Simulation summary

LiInSeS [I2₁2₁2₁] by rev-vdW-DF2 → volume 24.7 Å³ per atom
CrSe2 [Pa-3], on the lattice of CrS2 by r2SCAN meta-GGA → computed band gap 0.00 eV [measured: CrSe2 (1H (trigonal prismatic) monolayer, P63/mmc): band gap 0.75 eV (monolayer, film, nanostructure, scanning tunneling spectroscopy)]
AgSO₄ [P1̄] by HSE06 hybrid DFT (remark: doubtful) → computed band gap 0.99 eV
MnPd₂Ga [Fm3̄m] by r2SCAN meta-GGA → magnetic moment per atom 1.09 μB/atom